formula, space group, system, method, remark, result, expt.
MnGa3(NO2)4(NO3)16, "P1, triclinic", -, HSE06 hybrid DFT, -, "computed smallest direct band-gap energy E_g,dir 3.19 eV", -
MgPdZn2, "Fm-3m, cubic", -, r2SCAN meta-GGA, -, ΔH_f -0.4 eV per atom, -
Sr2Rh3P3, Immm, (001) surface, "BEEF-vdW, on RPBE's structures", -, CO adsorption energy (BEEF-vdW) -1.28 eV, -
Sc6Cu5Ge, "Immm, orthorhombic", -, r2SCAN meta-GGA, -, shear modulus G 42 GPa; Young's modulus E 111 GPa, -
CsEuAsTe3, "P2_1/c, monoclinic", -, r2SCAN+rVV10, the magnetic order is undecided, total magnetic moment per atom 0.0 μB/atom, -
brannerite-type magnesium metavanadate, -, -, HSE06 hybrid DFT, -, "computed smallest direct band-gap energy E_g,dir 4.17 eV", -
KDyZnSe3(130) slab, "Cmcm, orthorhombic", -, r2SCAN+rVV10, -, specific surface energy 0.5 J m-2, -
Pd4AlSi, "Pnma, orthorhombic", -, r2SCAN meta-GGA, -, shear modulus G 46 GPa; Young's modulus E 127 GPa, -
Nb2IrAl3(10-10) slab, "P6_3/mmc, hexagonal", -, RPBE, -, E_ads(H) from RPBE -0.66 eV; E_ads(S) from RPBE -2.59 eV; difference in energy of adsorption (H minus S) at the GGA-RPBE level 1.93 eV, -
Cd5OS4, I-4, -, HSE06+D3, -, "computed smallest direct band-gap energy E_g,dir 1.79 eV; computed E_g^SOC 1.77 eV; ρ 5.23 g/cm^3; decomposition energy (negative if stable) 37 meV per atom", -
ScRuSi, P-62m, (10-10) surface, r2SCAN meta-GGA, -, specific surface energy 2.3 J m-2, -
Ba2InSbTe5, Pnma, -, r2SCAN meta-GGA, -, ρ 5.71 g/cm^3; decomposition energy (negative if stable) -5 meV per atom; cohesive energy 3.39 eV per atom, "Ba2InSbTe5 (orthorhombic): density 6 g/cm³ (153 K, calculated from X-ray cell)"
mercury pyroantimonate(211) slab, "Fd-3m, cubic", -, r2SCAN+rVV10, -, specific surface energy 1.6 J m-2, -
alumina, "Cc, monoclinic", -, r2SCAN+rVV10, -, ρ 2.71 g/cm^3; decomposition energy (negative if stable) 234 meV per atom; cohesive energy 6.34 eV per atom, "Al2O3 (corundum, R-3c): cohesive energy 731 kcal/mol, or 6.34 eV per atom; Al2O3 (phase not stated): density 3.986 g/cm³ (X-ray)"
Rh2SnGe, "P2_1, monoclinic", -, r2SCAN meta-GGA, -, ρ 10.34 g/cm^3; decomposition energy (negative if stable) 103 meV per atom; cohesive energy 4.96 eV per atom; density of states at the Fermi level 0.17 per eV per atom, -
Lu3Ni2Ga4, "Pnma, orthorhombic", -, r2SCAN meta-GGA, -, shear modulus G 54 GPa; Young's modulus E 139 GPa, -
Pb3SiO8, "P3_221, trigonal", -, r2SCAN meta-GGA, -, ρ 8.59 g/cm^3; decomposition energy (negative if stable) 217 meV per atom; cohesive energy 4.25 eV per atom, -
wurtzite gallium nitride, "P6_3mc, hexagonal", -, r2SCAN+rVV10, -, shear modulus G 114 GPa; Young's modulus E 287 GPa, "shear modulus 120 GPa (isotropic average), Young's modulus 294 GPa"
CdZnSi2As4, I-4, Sn on As's site, "the study of a defect (r2SCAN, against HSE06's band edges)", -, "defect formation energy E_f (E_F at midgap, most favorable chemical potentials) 1.30 eV; mid-gap defect formation energy minimised over sites and allowed chemical potentials 1.30 eV", -
K2Cu2ThS4, "C2/m, monoclinic", -, HSE06 hybrid DFT, -, computed energy band gap 1.9 eV, "optical gap 2.17 eV (at an unstated temperature, by optical spectroscopy)"
NaSr2, C2/m, -, r2SCAN meta-GGA, -, ρ 2.19 g/cm^3; decomposition energy (negative if stable) 21 meV per atom; density of states at the Fermi level 0.73 per eV per atom, -
germanium disulfide, "I-42d, tetragonal", cobalt interstitial (Co(i)), "the study of a defect (r2SCAN, against HSE06's band edges)", -, "defect formation energy E_f (E_F at midgap, most favorable chemical potentials) 1.06 eV; energy to form the interstitial from its elemental reservoir at a mid-gap Fermi level 0.45 eV", -
HgBeS2, "I-42d, tetragonal", -, DD-r2SCANH with spin-orbit coupling, -, difference between the lowest direct and fundamental band gaps (E_dir − E_g) in DD-r2SCANH 0.00 eV, -
LiRu2B2, "Cmmm, orthorhombic", -, r2SCAN meta-GGA, -, computed energy band gap 0.0 eV, -